Calculated properties

* LaRu<sub>3</sub>Si<sub>2</sub> [P6/mmm, No. 191], biaxial ε<sub>∥</sub> = -1.6%, (0001) plane: PBEsol density of states within about 0.2 eV of the Fermi level 0.949 states/eV per atom, energy relative to the unstrained cell 6.659 meV/atom, mean in-plane stress, positive in tension -3.812 GPa
* rock-salt VN [Fm-3m]: GFN1-xTB (tight binding) bulk modulus 159 GPa [measured: VN (Fm-3m): bulk modulus = 268 GPa (single crystal, film, Voigt-Reuss-Hill average of measured single-crystal elastic constants)]
* InN<sub>4</sub>ScY<sub>2</sub> [R3m, No. 160], biaxial ε<sub>∥</sub> = -1.5%, (0001) plane: PBEsol lowest optical phonon at the zone centre (negative if imaginary) 94.16 cm⁻¹
* Co<sub>2</sub>O<sub>5</sub>Zr [Cmcm, No. 63]: r²SCAN largest spin moment on one atom 3.020 μB
* cadmium sulfide [P6<sub>3</sub>mc, No. 186]: PBE (remark: without LO-TO splitting) highest zone-center phonon frequency 281 cm⁻¹ [measured: CdS (F-43m): highest zone-centre phonon = 246 cm⁻¹ (film, 4.1 nm, 100 K, in situ resonant Raman)]
* zinc monoantimonide [P6/mmm, No. 191]: PET-MAD-S 1.6 (machine-learned potential) volume 23.5 Å³ per atom [measured: ZnSb (Pbca): volume = 24.41 Å³/atom (diffraction)]
* AsSbSeTe<sub>2</sub>, 2D form: WC ionization potential 5.00 eV
* GeSi<sub>11</sub> [Cm, No. 8], ε<sub>biax</sub> = +3.6% in the (001) plane, all other strains zero: PBE mean electron effective mass 0.29 electron masses
* BNi<sub>6</sub>Sn<sub>2</sub> [P-62m, No. 189]: PBE density of states at the Fermi level 0.512 states/eV per atom
* Hf3ZrO8 [P-43m]: PBE (remark: doubtful) hole mass (harmonic mean over directions) 2.215 m_e
* CPbSnTi [Pmm2, No. 25]: MACE-MPA-0 (machine-learned potential) lowest optical phonon at the zone centre (negative if imaginary) 37.82 cm⁻¹
* CuF<sub>12</sub>FeRh<sub>2</sub> [P-1, No. 2]: PBEsol volume 11.7 Å³ per atom
* GaO<sub>6</sub>Sr<sub>2</sub>V [P4/mmm, No. 123]: PBE (remark: doubtful: it includes the strain energy of another functional's geometry) formation energy -2.45 eV per atom
* antifluorite sodium telluride, under uniaxial strain of +1.6% in the [111] direction: PW91 (remark: without LO-TO splitting) highest zone-center phonon frequency 156 cm⁻¹
* C14 Laves phase Fe<sub>2</sub>Nb [P6<sub>3</sub>/mmc, No. 194], biaxial ε<sub>∥</sub> = -1.5%, (0001) plane: LDA (remark: doubtful) density of states within about 0.4 eV of the Fermi level 1.307 states/eV per atom, spin polarisation near the Fermi level 2.82 %, largest spin moment on one atom 0.586 μB
* vanadium dioxide [Imma, No. 74]: PBEsol lattice constant a 3.795 Å, lattice constant b 5.864 Å, lattice constant c 8.368 Å, density 2.958 g/cm³, mean distance to the nearest neighbour 1.788 Å [measured: VO2 (monoclinic, P21/c): density = 4.65 g/cm³ (X-ray density)]
* HfS<sub>4</sub>Zr, 2D form, in-plane strain: -1.5%, biaxial: PBE calculated smallest direct gap 1.034 eV
* Al<sub>4</sub>As<sub>2</sub>GaP<sub>3</sub> [Imm2, No. 44], biaxial ε<sub>∥</sub> = +1%, (001) plane: CHGNet 0.3.0 (machine-learned potential) volume 21.9 Å³ per atom
* 4H-ZnS [P63mc]: PBEsol mean electron effective mass 0.17 electron masses [measured: ZnS (phase not stated): electron mass = 0.27 m_e]
* InGaAsSb [R3m]: PBEsol+D3(BJ) volume 27.4 Å³ per atom
* Al<sub>3</sub>CoCu [P3m1, No. 156]: CHGNet 0.3.0 (machine-learned potential) volume 14.1 Å³ per atom
* PdTa2S5, sheet, on the lattice of PdTa2Se5: LDA ionization potential 5.85 eV
* CoNi<sub>2</sub>Pt<sub>3</sub>Si<sub>3</sub> [I-4m2, No. 119]: r²SCAN net magnetic moment 0.16 μB per atom
* Al<sub>2</sub>GaInO<sub>6</sub> [R3, No. 146], biaxial ε<sub>∥</sub> = -2%, (10-10) plane: MACE-MPA-0 (machine-learned potential) volume 9.8 Å³ per atom